Relaxed structures from a DFT study of Gd on Al's site in MgAl2O4 (Fd-3m)

They can include metastable forms and reference structures, such as a clean host or a free molecule. Learned potentials proposed many of the starting structures, and made any amorphous part.

A periodic cell (Al23GdMg12O48, charge -1, net moment 1 μB), relaxed in HSE06 with forces of up to 0.31 eV/Å left:
84
Lattice="-8.0847 -4.0424 4.0424 -4.0424 4.0424 8.0847 -4.0424 8.0847 -4.0424" pbc="T T T"
Al -6.072 8.074 -2.01
O -5.926 6.171 -1.92
Al -3.959 6.159 -1.916
O -9.895 3.99 -0.149
Al -8.013 4.045 -0.074
O -6.004 7.957 -0.099
Al -2.013 2.012 0.001
O -7.945 5.903 0.026
Al -6.063 6.06 -0.003
O -4.18 6.217 -0.03
O -3.924 1.898 0.114
O -6.122 4.164 0.094
Mg -11.183 4.922 0.937
Mg -7.091 1.01 1.012
Mg -7.09 9.105 0.993
O -7.941 4.098 1.817
O -8.303 7.839 1.829
O -3.939 0.102 1.912
O -2.14 1.903 1.917
O -6.2 5.949 1.915
Al -8.168 5.963 1.913
O -10.116 1.995 2.027
Al -4.041 2.018 2.018
Al -6.054 4.046 2.005
O -10.096 6.082 2.009
Al -10.02 0.074 2.101
O -5.943 2.132 2.121
O -4.144 3.933 2.126
O -8.143 -0.124 2.179
O -12.269 3.981 2.22
Mg -5.058 -1.019 3.042
Mg -9.028 3.156 3.1
Mg -5.064 7.066 3.065
O -8.378 5.815 3.773
O -10.317 7.799 3.808
O -8.201 -1.947 3.924
O -4.16 2.139 3.922
O -5.951 3.932 3.923
Al -10.223 5.953 3.949
O -9.948 -0.122 3.979
Al -8.084 -0.003 4.04
Al -6.071 2.023 4.037
Al -4.042 4.04 4.04
Gd -8.089 8.075 4.036
O -6.22 0.115 4.102
Al -12.198 4.032 4.111
O -7.967 1.94 4.155
O -10.315 4.089 4.186
O -12.109 5.888 4.179
O -7.789 10.344 4.308
Mg -11.109 1.012 5.038
Mg -7.084 5.077 5.029
Mg -11.106 9.097 5.015
O -8.024 0.116 5.901
O -6.181 1.89 5.941
O -10.208 5.949 5.924
Al -6.147 -0.082 5.98
O -3.928 4.141 5.951
O -12.034 4.158 6.008
Al -14.132 8.075 6.049
Al -8.086 2.026 6.052
Al -10.121 4.045 6.073
Al -12.127 6.06 6.061
O -12.22 7.962 6.114
O -10.001 2.133 6.182
O -8.199 3.936 6.172
O -14.046 6.171 6.198
O -5.944 6.187 6.182
O -7.864 8.325 6.248
Mg -9.076 -1.017 7.067
Mg -5.041 2.999 7.094
Mg -9.078 7.059 7.085
O -12.143 6.231 7.944
O -8.199 2.137 7.963
O -9.996 3.934 7.981
Al -10.106 2.017 8.082
Al -8.083 4.038 8.083
O -10.214 0.101 8.183
O -12.012 1.899 8.2
O -6.174 4.145 8.199
Al -14.028 6.17 8.172
O -13.938 4.323 8.315
O -10.21 1.902 9.983
Al -12.124 2.009 10.112

A periodic cell (Al23GdMg12O48, charge +1, net moment 1 μB), relaxed in HSE06 with forces of up to 0.23 eV/Å left:
84
Lattice="-8.0847 -4.0424 4.0424 -4.0424 4.0424 8.0847 -4.0424 8.0847 -4.0424" pbc="T T T"
Al -6.059 8.09 -2.018
O -5.905 6.167 -1.921
Al -3.976 6.155 -1.92
O -9.932 3.983 -0.131
O -5.969 7.965 -0.107
Al -2.018 2.017 0.006
Al -8.038 4.041 -0.037
O -7.952 5.914 0.04
Al -6.057 6.061 0.004
O -4.166 6.21 -0.039
O -3.92 1.901 0.122
O -6.147 4.163 0.111
Mg -7.063 1.009 1.013
Mg -11.162 4.992 0.962
Mg -7.069 9.114 0.964
O -3.921 0.098 1.91
O -2.131 1.907 1.915
O -7.958 4.109 1.854
Al -8.132 5.97 1.924
O -6.208 5.963 1.925
O -8.287 7.876 1.858
O -10.15 1.961 1.96
Al -4.037 2.02 2.02
Al -6.054 4.038 2.016
O -8.174 -0.105 2.146
Al -10.039 0.058 2.135
O -5.944 2.133 2.124
O -4.15 3.938 2.129
O -10.05 6.118 2.08
O -12.241 3.976 2.199
Mg -5.047 -1.017 3.018
Mg -4.997 7.041 3.001
Mg -9.033 3.069 3.074
O -8.291 5.897 3.837
O -10.304 7.887 3.842
O -8.201 -1.925 3.911
O -4.154 2.137 3.918
O -5.945 3.923 3.93
O -9.941 -0.109 3.994
Al -8.078 -0.005 4.028
Al -6.052 2.025 4.028
Al -4.034 4.042 4.031
Al -10.162 5.895 3.981
O -6.211 0.103 4.078
Al -12.166 4.029 4.087
Gd -8.097 8.097 4.06
O -7.952 1.913 4.18
O -10.266 4.076 4.171
O -12.037 5.939 4.163
O -5.942 8.274 4.223
O -7.879 10.285 4.249
Mg -11.11 1.01 5.058
Mg -7.057 5.009 5.066
Mg -11.198 9.173 5.124
Al -6.106 -0.068 5.901
O -7.97 0.096 5.95
O -3.93 4.163 5.937
O -10.181 5.959 5.909
O -6.137 1.86 5.963
O -12.01 4.18 5.975
Al -8.071 2.02 6.075
Al -10.094 4.03 6.077
Al -12.116 6.066 6.067
O -12.232 7.949 6.15
O -9.987 2.124 6.185
O -8.183 3.919 6.182
O -14.052 6.163 6.203
O -5.971 6.212 6.162
O -7.88 8.29 6.239
Mg -9.103 -1.017 7.07
Mg -5.059 3.083 7.055
Mg -9.094 7.051 7.127
O -8.194 2.139 7.97
O -9.99 3.938 7.972
O -12.187 6.196 7.96
Al -10.103 2.019 8.081
Al -8.081 4.046 8.091
Al -14.068 6.181 8.137
O -10.211 0.103 8.192
O -12.007 1.906 8.193
O -6.172 4.159 8.197
O -10.206 1.909 9.979
Al -10.106 0 10.094
Al -12.123 2.022 10.094

A periodic cell (Al23GdMg12O48, charge -2, net moment 2 μB), relaxed in HSE06 with forces of up to 0.26 eV/Å left:
84
Lattice="-8.0847 -4.0424 4.0424 -4.0424 4.0424 8.0847 -4.0424 8.0847 -4.0424" pbc="T T T"
O -5.931 6.173 -1.952
Al -3.945 6.181 -1.934
O -3.722 4.389 -1.738
O -9.924 3.991 -0.163
Al -8.002 4.028 -0.116
O -6.037 7.957 -0.126
Al -2.001 2.036 0.006
O -6.101 4.122 0.004
O -7.956 5.893 -0.008
Al -6.062 6.03 -0.049
O -4.206 6.239 -0.044
O -3.915 1.913 0.123
Mg -7.108 1.038 0.989
Mg -11.173 4.938 0.951
Mg -7.107 9.079 1.018
O -7.91 4.059 1.739
O -6.182 5.899 1.819
O -3.942 0.109 1.9
O -2.139 1.911 1.915
Al -8.147 5.939 1.892
O -8.289 7.816 1.878
Al -2.038 -0.006 2.021
Al -4.039 2.024 2.014
O -10.089 2.112 2.034
Al -6.043 4.028 1.953
O -10.121 6.109 2.003
O -5.932 2.126 2.118
O -4.139 3.935 2.121
O -8.095 -0.086 2.223
Al -9.964 0.163 2.16
O -12.287 3.991 2.2
Mg -5.062 -1.004 3.034
Mg -8.98 3.276 3.143
Mg -5.179 7.021 3.123
O -8.459 5.591 3.665
O -10.246 7.816 3.835
O -8.176 -1.928 3.948
O -4.15 2.143 3.929
O -5.951 3.932 3.922
O -9.901 -0.086 4.029
Al -6.057 2.042 4.05
Al -4.056 4.058 4.037
Al -10.232 5.939 3.977
Al -8.044 0.009 4.079
O -6.185 0.136 4.13
Al -12.239 4.028 4.122
O -7.945 1.963 4.178
O -10.384 4.059 4.214
O -12.132 5.893 4.168
Gd -7.964 7.858 4.16
O -7.841 10.247 4.283
Mg -11.135 1.038 5.016
Mg -7.097 5.161 5.027
Mg -11.106 9.079 5.016
O -7.994 0.136 5.939
O -10.304 5.899 5.942
Al -6.105 -0.079 6.019
O -6.141 1.888 5.983
O -12.12 4.122 6.023
O -3.929 4.156 5.952
Al -8.074 2.042 6.067
Al -10.171 4.028 6.081
Al -12.173 6.03 6.062
O -12.249 7.957 6.087
O -10.005 2.126 6.191
O -8.201 3.931 6.173
O -14.075 6.173 6.192
O -5.894 6.221 6.229
Mg -9.001 7.021 6.944
Mg -9.09 -1.004 7.062
Mg -5.023 3.031 7.101
O -12.168 6.239 7.918
O -8.195 2.143 7.974
O -10.003 3.935 7.984
Al -10.11 2.024 8.085
Al -8.086 4.058 8.068
O -10.224 0.109 8.182
O -12.001 1.913 8.209
O -6.171 4.156 8.194
Al -14.058 6.181 8.178
O -13.862 4.389 8.401
O -10.209 1.911 9.985
Al -10.103 -0.006 10.086
Al -12.118 2.036 10.123

A periodic cell (Al23GdMg12O48, charge +1, net moment 1 μB), relaxed in HSE06 with forces of up to 0.18 eV/Å left:
84
Lattice="-8.0847 -4.0424 4.0424 -4.0424 4.0424 8.0847 -4.0424 8.0847 -4.0424" pbc="T T T"
O -5.913 6.159 -1.932
Al -3.984 6.173 -1.936
O -9.933 3.981 -0.13
O -4.167 6.202 -0.055
O -5.98 7.953 -0.111
Al -2.027 2.018 0.002
Al -8.04 4.039 -0.046
Al -6.063 6.06 -0.003
O -3.927 1.901 0.116
O -6.146 4.167 0.106
O -7.958 5.918 0.051
Mg -7.063 1.011 1.011
Mg -11.168 4.993 0.956
Mg -7.055 9.126 0.954
O -7.957 4.1 1.847
O -3.93 0.099 1.909
O -2.14 1.905 1.911
Al -8.142 5.948 1.932
O -6.213 5.961 1.926
O -8.288 7.878 1.864
Al -2.029 0 2.018
O -10.158 1.968 1.965
Al -4.042 2.018 2.019
Al -6.055 4.035 2.019
Al -10.014 0.065 2.118
O -5.944 2.129 2.126
O -4.153 3.937 2.129
O -10.053 6.109 2.072
O -8.157 -0.104 2.159
O -12.253 3.979 2.19
Mg -5.054 -1.018 3.02
Mg -4.997 7.033 3.007
Mg -9.042 3.085 3.081
O -8.29 5.889 3.834
O -10.261 7.877 3.835
O -8.215 -1.927 3.909
O -4.157 2.134 3.922
O -5.945 3.919 3.931
O -9.961 -0.105 3.973
Al -8.084 -0.003 4.04
Al -6.057 2.017 4.035
Al -4.037 4.039 4.034
Al -10.189 5.942 3.982
Gd -8.084 8.08 4.04
O -6.207 0.098 4.106
Al -12.171 4.038 4.083
O -7.954 1.92 4.171
O -10.277 4.097 4.167
O -12.07 5.92 4.165
O -5.908 8.286 4.244
O -7.879 10.273 4.246
Mg -11.114 1.011 5.06
Mg -7.06 5.001 5.064
Mg -11.172 9.13 5.073
O -8.012 0.097 5.921
O -3.933 4.158 5.943
O -10.197 5.962 5.911
Al -6.154 -0.072 5.961
O -6.152 1.859 5.972
O -12.018 4.169 5.978
Al -8.088 2.017 6.068
Al -10.104 4.035 6.07
Al -12.126 6.06 6.061
O -12.235 7.951 6.143
O -9.998 2.129 6.181
O -8.193 3.919 6.179
O -14.056 6.159 6.211
O -5.973 6.219 6.151
O -7.88 8.285 6.216
Mg -9.106 -1.018 7.069
Mg -5.066 3.077 7.058
Mg -9.113 7.036 7.126
O -8.202 2.134 7.967
O -9.995 3.936 7.971
O -12.183 6.199 7.957
Al -10.106 2.018 8.082
Al -8.089 4.039 8.088
Al -14.063 6.178 8.14
O -10.215 0.099 8.193
O -12.009 1.902 8.197
O -6.181 4.159 8.191
O -10.213 1.907 9.984
Al -10.107 0.001 10.094
Al -12.123 2.018 10.097

A periodic cell (Al23GdMg12O48, charge +1, net moment 1 μB), relaxed in DD-RSH-CAM with forces of up to 0.29 eV/Å left:
84
Lattice="-8.0847 -4.0424 4.0424 -4.0424 4.0424 8.0847 -4.0424 8.0847 -4.0424" pbc="T T T"
Al -6.068 8.078 -2.018
O -5.905 6.153 -1.93
Al -3.984 6.154 -1.924
O -9.938 4.014 -0.137
O -5.97 7.947 -0.119
Al -2.023 2.003 0.02
Al -8.036 4.048 -0.048
O -7.95 5.904 0.043
Al -6.065 6.055 -0.013
O -4.167 6.211 -0.048
O -3.919 1.898 0.129
O -6.154 4.156 0.105
Mg -7.073 9.104 0.949
Mg -7.063 1.016 1.018
Mg -11.176 5.016 0.968
O -7.962 4.111 1.837
O -3.925 0.099 1.909
O -10.15 1.946 1.944
O -2.136 1.896 1.917
O -6.215 5.943 1.906
Al -8.148 5.968 1.919
O -8.285 7.869 1.854
Al -4.039 2.014 2.023
Al -6.064 4.027 2.013
O -8.208 -0.098 2.139
O -5.941 2.134 2.129
O -4.16 3.937 2.134
O -10.057 6.118 2.077
Al -10.057 0.055 2.214
O -12.249 3.96 2.187
Mg -4.925 6.945 2.909
Mg -5.053 -1.015 3.032
Mg -9.047 3.09 3.073
O -8.286 5.891 3.83
O -8.218 -1.919 3.898
O -4.16 2.139 3.914
O -5.943 3.917 3.924
O -10.234 7.887 3.854
O -9.948 -0.116 4.011
Al -6.061 2.02 4.036
Al -4.037 4.031 4.036
Al -10.193 5.953 3.983
Gd -8.121 8.07 4.028
Al -8.081 0.002 4.051
O -6.225 0.108 4.102
Al -12.167 4.041 4.074
O -7.959 1.924 4.172
O -10.276 4.11 4.169
O -12.068 5.913 4.168
O -5.83 8.254 4.213
O -7.855 10.262 4.245
Mg -11.112 1.009 5.065
Mg -7.067 4.993 5.063
Mg -11.181 9.116 5.071
O -7.994 0.106 5.92
O -3.935 4.169 5.938
O -10.205 5.959 5.921
Al -6.136 -0.065 5.958
O -6.156 1.87 5.961
O -12.01 4.175 5.969
Al -8.085 2.016 6.069
Al -10.097 4.044 6.069
Al -12.136 6.057 6.058
O -10.003 2.138 6.191
O -8.195 3.915 6.191
O -14.07 6.17 6.218
O -5.984 6.221 6.168
O -12.247 7.941 6.154
O -7.858 8.289 6.218
Mg -9.095 -1.012 7.068
Mg -5.06 3.078 7.059
Mg -9.089 7.05 7.124
O -8.209 2.138 7.969
O -9.994 3.938 7.972
O -12.227 6.187 7.964
Al -10.102 2.023 8.086
Al -8.089 4.039 8.094
Al -14.088 6.262 8.134
O -10.217 0.105 8.196
O -12.006 1.894 8.2
O -6.179 4.156 8.2
O -10.222 1.916 9.977
Al -10.111 0.015 10.085
Al -12.135 2.023 10.094

A periodic cell (Al23GdMg12O48, charge -1, net moment 1 μB), relaxed in DD-RSH-CAM with forces of up to 0.33 eV/Å left:
84
Lattice="-8.0847 -4.0424 4.0424 -4.0424 4.0424 8.0847 -4.0424 8.0847 -4.0424" pbc="T T T"
Al -6.072 8.073 -2.011
O -5.926 6.174 -1.918
Al -3.957 6.162 -1.916
O -9.894 3.984 -0.152
Al -8.016 4.045 -0.071
O -5.998 7.953 -0.105
Al -2.012 2.012 0.001
O -7.943 5.897 0.032
Al -6.063 6.06 -0.003
O -4.183 6.223 -0.036
O -3.921 1.894 0.119
O -6.128 4.168 0.099
Mg -11.181 4.925 0.938
Mg -7.092 1.011 1.012
Mg -7.092 9.099 0.981
O -7.938 4.103 1.816
O -8.309 7.832 1.826
O -3.936 0.105 1.909
O -2.143 1.9 1.914
O -6.2 5.946 1.912
Al -8.17 5.96 1.913
O -10.117 1.996 2.026
Al -4.041 2.018 2.018
Al -6.054 4.047 2.006
O -10.095 6.081 2.01
Al -10.017 0.079 2.104
O -5.939 2.136 2.124
O -4.148 3.93 2.129
O -8.147 -0.125 2.185
O -12.273 3.976 2.221
Mg -5.058 -1.02 3.044
Mg -9.03 3.153 3.098
Mg -5.053 7.072 3.068
O -8.385 5.811 3.767
O -10.323 7.79 3.802
O -8.206 -1.947 3.92
O -4.163 2.142 3.918
O -5.945 3.928 3.918
Al -10.223 5.951 3.948
O -9.942 -0.124 3.975
Al -8.084 -0.003 4.04
Al -6.071 2.023 4.037
Al -4.041 4.041 4.039
Gd -8.089 8.074 4.036
O -6.226 0.116 4.106
Al -12.194 4.033 4.108
O -7.963 1.94 4.16
O -10.317 4.095 4.188
O -12.102 5.882 4.181
O -7.782 10.347 4.314
Mg -11.11 1.013 5.037
Mg -7.087 5.068 5.026
Mg -11.118 9.091 5.012
O -8.02 0.118 5.895
O -6.185 1.888 5.937
O -3.923 4.146 5.945
O -10.21 5.947 5.925
Al -6.15 -0.087 5.977
O -12.028 4.163 6.002
Al -14.132 8.074 6.05
Al -8.086 2.025 6.052
Al -10.121 4.046 6.072
Al -12.127 6.06 6.061
O -12.225 7.957 6.12
O -9.998 2.137 6.185
O -8.203 3.931 6.177
O -14.043 6.173 6.197
O -5.94 6.189 6.186
O -7.858 8.332 6.25
Mg -9.075 -1.019 7.068
Mg -5.038 3.009 7.097
Mg -9.076 7.065 7.096
O -12.149 6.237 7.941
O -8.204 2.141 7.96
O -9.994 3.931 7.978
Al -10.106 2.017 8.082
Al -8.085 4.038 8.084
O -10.216 0.104 8.186
O -12.008 1.896 8.204
O -6.18 4.149 8.204
Al -14.028 6.172 8.173
O -13.933 4.332 8.321
O -10.213 1.899 9.98
Al -12.124 2.009 10.112

A periodic cell (Al23GdMg12O48, charge -2, net moment 2 μB), relaxed in DD-RSH-CAM with forces of up to 0.23 eV/Å left:
84
Lattice="-8.0847 -4.0424 4.0424 -4.0424 4.0424 8.0847 -4.0424 8.0847 -4.0424" pbc="T T T"
O -5.931 6.174 -1.946
Al -3.941 6.179 -1.935
O -3.718 4.394 -1.744
O -9.925 3.981 -0.165
Al -8.006 4.027 -0.108
O -4.207 6.245 -0.051
O -6.027 7.954 -0.13
Al -1.998 2.034 0.006
O -6.11 4.13 0.012
O -7.954 5.887 -0.002
Al -6.06 6.031 -0.046
O -3.909 1.904 0.128
Mg -7.111 1.038 0.99
Mg -11.172 4.944 0.951
Mg -7.107 9.075 1.006
O -7.906 4.067 1.741
O -6.184 5.894 1.817
O -3.937 0.111 1.9
O -2.141 1.907 1.912
Al -8.151 5.937 1.888
O -8.295 7.812 1.873
Al -2.036 -0.008 2.022
Al -4.039 2.023 2.012
O -10.09 2.116 2.033
Al -6.043 4.03 1.954
O -10.125 6.111 1.999
O -5.928 2.131 2.118
O -4.141 3.931 2.122
O -8.104 -0.088 2.227
Al -9.964 0.169 2.16
O -12.288 3.981 2.198
Mg -5.062 -1.006 3.037
Mg -8.984 3.274 3.139
Mg -5.159 7.025 3.123
O -8.466 5.602 3.658
O -10.251 7.812 3.829
O -8.178 -1.925 3.946
O -4.152 2.143 3.922
O -5.941 3.923 3.918
O -9.897 -0.088 4.02
Al -6.056 2.041 4.048
Al -4.053 4.054 4.037
Al -10.235 5.937 3.973
Al -8.047 0.012 4.076
O -6.194 0.139 4.133
Al -12.232 4.027 4.118
O -7.939 1.966 4.185
O -10.383 4.067 4.217
O -12.126 5.887 4.17
Gd -7.969 7.885 4.155
O -7.838 10.259 4.286
Mg -11.133 1.038 5.013
Mg -7.099 5.148 5.024
Mg -11.118 9.075 5.017
O -7.991 0.139 5.929
O -3.922 4.157 5.949
O -10.307 5.894 5.939
Al -6.109 -0.084 6.015
O -6.145 1.885 5.979
O -12.112 4.13 6.014
Al -8.076 2.041 6.068
Al -10.169 4.03 6.081
Al -12.169 6.03 6.063
O -12.254 7.954 6.097
O -10.006 2.131 6.195
O -8.206 3.923 6.182
O -14.07 6.174 6.192
O -5.885 6.219 6.239
Mg -9.001 7.025 6.965
Mg -9.087 -1.006 7.062
Mg -5.024 3.039 7.099
O -12.174 6.245 7.917
O -8.201 2.143 7.971
O -10.002 3.931 7.982
Al -10.111 2.023 8.085
Al -8.087 4.054 8.071
O -10.224 0.111 8.186
O -11.996 1.904 8.215
O -6.175 4.158 8.202
Al -14.059 6.18 8.182
O -13.867 4.394 8.406
O -10.212 1.907 9.983
Al -10.102 -0.008 10.088
Al -12.117 2.034 10.126

A periodic cell (Al23GdMg12O48, charge +1, net moment 1 μB), relaxed in DD-RSH-CAM with forces of up to 0.12 eV/Å left:
84
Lattice="-8.0847 -4.0424 4.0424 -4.0424 4.0424 8.0847 -4.0424 8.0847 -4.0424" pbc="T T T"
O -5.906 6.176 -1.911
Al -3.973 6.157 -1.918
O -9.931 3.969 -0.13
O -5.968 7.966 -0.109
Al -2.017 2.017 0.002
Al -8.04 4.037 -0.036
O -7.955 5.91 0.045
Al -6.057 6.068 0.011
O -4.171 6.216 -0.043
O -3.918 1.898 0.124
O -6.15 4.176 0.115
Mg -7.07 1.006 1.012
Mg -11.158 4.99 0.967
Mg -7.074 9.115 0.956
O -3.919 0.098 1.905
O -2.137 1.902 1.91
O -7.957 4.121 1.852
Al -8.135 5.971 1.923
O -6.214 5.969 1.927
O -8.306 7.877 1.863
Al -2.016 0.01 2.026
O -10.151 1.959 1.961
Al -4.039 2.021 2.016
Al -6.054 4.044 2.014
Al -10.024 0.057 2.121
O -5.943 2.141 2.123
O -4.155 3.937 2.13
O -10.055 6.133 2.094
O -8.167 -0.113 2.163
O -12.245 3.97 2.203
Mg -5.053 -1.014 3.016
Mg -4.992 7.058 3.02
Mg -9.03 3.062 3.069
O -8.31 5.903 3.837
O -8.203 -1.93 3.91
O -4.161 2.141 3.91
O -5.941 3.923 3.923
O -10.335 7.91 3.865
O -9.94 -0.114 3.98
Al -8.085 -0.007 4.029
Al -6.056 2.033 4.02
Al -4.031 4.043 4.029
Al -10.161 5.854 3.987
Gd -8.043 8.088 4.046
O -6.217 0.11 4.068
Al -12.17 4.031 4.089
O -7.946 1.913 4.181
O -10.267 4.062 4.174
O -12.02 5.934 4.16
O -5.94 8.281 4.233
O -7.877 10.273 4.254
Mg -11.109 1.009 5.052
Mg -7.061 5.001 5.064
Mg -11.242 9.221 5.172
Al -6.106 -0.061 5.863
O -7.954 0.093 5.944
O -3.924 4.164 5.934
O -10.179 5.954 5.902
O -6.137 1.859 5.957
O -12.003 4.179 5.971
Al -8.071 2.015 6.07
Al -10.096 4.022 6.08
Al -12.114 6.062 6.066
O -9.984 2.122 6.189
O -8.188 3.911 6.186
O -14.045 6.164 6.201
O -5.965 6.207 6.164
O -12.237 7.945 6.153
O -7.879 8.296 6.226
Mg -9.101 -1.022 7.064
Mg -5.054 3.087 7.06
Mg -9.091 7.059 7.133
O -8.201 2.143 7.964
O -9.988 3.932 7.968
O -12.177 6.21 7.955
Al -10.106 2.015 8.08
Al -8.084 4.048 8.089
Al -14.052 6.165 8.139
O -10.21 0.1 8.194
O -11.999 1.901 8.197
O -6.177 4.161 8.2
O -10.202 1.898 9.976
Al -10.107 -0.008 10.097
Al -12.121 2.021 10.097

A periodic cell (Al23GdMg12O48, charge -2), relaxed in DD-RSH-CAM with forces of up to 0.44 eV/Å left:
84
Lattice="-8.0847 -4.0424 4.0424 -4.0424 4.0424 8.0847 -4.0424 8.0847 -4.0424" pbc="T T T"
Al -6.079 8.077 -1.994
O -5.934 6.196 -1.9
Al -3.934 6.189 -1.896
O -3.746 4.368 -1.787
O -9.875 3.994 -0.166
Al -7.99 4.038 -0.096
O -6.021 7.965 -0.084
Al -2.003 2.01 0.003
O -7.936 5.88 0.012
Al -6.061 6.059 -0.005
O -4.19 6.243 -0.017
O -3.917 1.902 0.116
O -6.102 4.154 0.071
Mg -11.197 4.882 0.927
Mg -7.095 1.02 1.009
Mg -7.128 9.079 1.054
O -7.918 4.085 1.782
O -8.367 7.767 1.791
O -3.941 0.112 1.909
O -2.143 1.903 1.916
Al -8.19 5.936 1.889
O -6.19 5.923 1.885
Al -4.039 2.02 2.019
O -10.078 2.054 2.045
Al -6.045 4.046 1.987
O -10.135 6.04 1.989
Al -9.998 0.114 2.125
O -5.933 2.138 2.126
O -4.139 3.927 2.132
O -8.13 -0.121 2.199
O -12.29 3.994 2.248
Mg -5.052 -1.019 3.053
Mg -9.007 3.208 3.116
Mg -5.108 7.082 3.094
O -8.419 5.749 3.705
O -10.332 7.768 3.757
O -8.192 -1.95 3.932
O -4.162 2.141 3.926
O -5.947 3.937 3.916
Al -10.235 5.936 3.934
O -9.924 -0.121 3.994
Al -8.079 0.001 4.044
Al -6.073 2.033 4.043
Al -4.044 4.044 4.046
Gd -8.079 8.051 4.045
O -6.234 0.124 4.097
Al -12.219 4.038 4.133
O -7.965 1.953 4.159
O -10.341 4.085 4.205
O -12.112 5.88 4.187
O -7.764 10.381 4.36
Mg -11.115 1.02 5.029
Mg -7.105 5.123 5.019
Mg -11.07 9.079 4.996
O -8.026 0.124 5.89
O -6.195 1.899 5.929
O -10.239 5.923 5.934
Al -6.158 -0.115 5.966
O -3.913 4.144 5.95
O -12.053 4.154 6.021
Al -14.117 8.077 6.045
Al -8.081 2.033 6.05
Al -10.137 4.046 6.078
Al -12.129 6.059 6.062
O -12.208 7.965 6.103
O -9.998 2.138 6.19
O -8.207 3.937 6.177
O -14.023 6.196 6.189
O -5.91 6.179 6.214
Mg -9.03 7.082 7.015
Mg -9.07 -1.019 7.071
Mg -5.018 2.98 7.105
O -12.141 6.243 7.933
O -8.198 2.141 7.962
O -9.991 3.927 7.984
Al -10.104 2.02 8.084
Al -8.078 4.044 8.08
O -10.215 0.112 8.182
O -12.008 1.902 8.207
O -6.173 4.144 8.21
Al -14.02 6.188 8.189
O -13.911 4.367 8.377
O -10.207 1.903 9.98
Al -12.121 2.01 10.121

A periodic cell (Al23GdMg12O48, charge -2), relaxed in DD-RSH-CAM:
84
Lattice="-8.0847 -4.0424 4.0424 -4.0424 4.0424 8.0847 -4.0424 8.0847 -4.0424" pbc="T T T"
O -5.934 6.175 -1.942
Al -3.94 6.183 -1.93
O -3.714 4.395 -1.751
O -9.92 3.982 -0.165
Al -8.004 4.026 -0.109
O -6.028 7.952 -0.126
Al -1.995 2.029 0.008
O -6.108 4.13 0.015
O -7.954 5.885 -0.003
Al -6.059 6.031 -0.043
O -4.203 6.242 -0.047
O -3.909 1.906 0.127
Mg -11.174 4.935 0.949
Mg -7.105 1.036 0.993
Mg -7.108 9.074 1.011
O -7.911 4.069 1.745
O -6.185 5.896 1.82
O -3.939 0.112 1.902
O -2.141 1.906 1.914
Al -8.16 5.936 1.88
O -8.306 7.81 1.868
Al -2.038 -0.011 2.024
Al -4.038 2.024 2.013
O -10.094 2.114 2.03
Al -6.043 4.033 1.958
O -10.127 6.107 1.996
O -5.929 2.134 2.121
O -4.141 3.93 2.124
O -8.104 -0.09 2.225
Al -9.965 0.159 2.158
O -12.289 3.982 2.203
Mg -5.062 -1.007 3.037
Mg -8.988 3.263 3.136
Mg -5.163 7.032 3.124
O -8.465 5.629 3.659
O -10.256 7.81 3.817
O -8.175 -1.927 3.949
O -4.154 2.145 3.924
O -5.943 3.927 3.919
O -9.898 -0.09 4.019
Al -4.052 4.057 4.038
Al -10.243 5.936 3.964
Al -8.049 0.011 4.074
O -6.197 0.14 4.128
Al -6.059 2.044 4.05
Al -12.233 4.026 4.12
Gd -7.979 7.881 4.145
O -7.942 1.967 4.182
O -10.379 4.069 4.213
O -12.127 5.885 4.17
O -7.835 10.257 4.288
Mg -11.13 1.036 5.019
Mg -7.098 5.16 5.025
Mg -11.112 9.074 5.015
O -7.995 0.14 5.926
O -3.917 4.154 5.949
O -10.304 5.897 5.939
Al -6.116 -0.085 6.008
O -6.148 1.891 5.976
O -12.109 4.129 6.016
Al -8.073 2.044 6.065
Al -10.166 4.033 6.08
Al -12.166 6.03 6.064
O -12.249 7.952 6.096
O -10.003 2.134 6.194
O -8.205 3.927 6.181
O -14.065 6.175 6.19
O -5.876 6.199 6.248
Mg -8.999 7.032 6.961
Mg -9.087 -1.006 7.061
Mg -5.025 3.038 7.099
O -12.17 6.242 7.92
O -8.199 2.145 7.97
O -9.999 3.93 7.982
Al -10.11 2.024 8.085
Al -8.085 4.057 8.072
O -10.222 0.112 8.185
O -11.996 1.906 8.214
O -6.174 4.153 8.206
Al -14.053 6.183 8.184
O -13.874 4.395 8.41
O -10.21 1.906 9.983
Al -10.099 -0.011 10.086
Al -12.115 2.029 10.129
